* WN2 [P63/mmc]: PBE V/N 9.6 Å3/atom [observed: WN2 (R-3m): volume 13.18 Å³/atom (diffraction)]
* LiLa2RuO6 [P21/c], -0.75% uniaxial strain along [010]: PBE (remark: not the ground state) largest local spin magnetic moment μ_spin 1.476 Bohr magnetons, E_strained − E_unstrained 0.166 meV atom⁻¹, uniaxial stress σ (positive in tension) -0.554 GPa [observed: unstrained LiLa2RuO6 (P21/c): ordered moment 2.2 μB (for Ru, give or take 0.2, by neutron diffraction)]
* CuAu-I Ga0.5Al0.5As: PET-OMAD-S (machine-learned potential) G_H 36.58 GPa, Young's modulus (Voigt–Reuss–Hill average) 92.46 GPa, ν_VRH 0.264, theoretical Vickers hardness (H_v, empirical model) 5.524 GPa, aggregate compressional wave velocity V_P 5.042 km s⁻¹, transverse elastic wave velocity in the polycrystal 2.857 km s⁻¹
* copper(II) oxide [P42/mnm]: LDA (remark: doubtful: the cell is unstable against strain in DFT) elastic constant C11 212.6 GPa, elastic constant C12 147.3 GPa, elastic constant C13 146.9 GPa, elastic constant C33 197.0 GPa, elastic constant C44 -30.53 GPa